First-principles data

In the lab, unstrained CrLa2O6 (C2/c) shows a volume of 14.26 Å³/atom (diffraction). Within PET-OMat-S (machine-learned potential), CrLa₂O₆ [I-42m, tetragonal] (-1% isotropic strain within the (001) plane) is found to have a volume of 15.8 Å³/atom. Within PBE, O₈Si₃Zr [Cm, monoclinic] is found to have a formation energy from the elements of -2.61 eV atom⁻¹.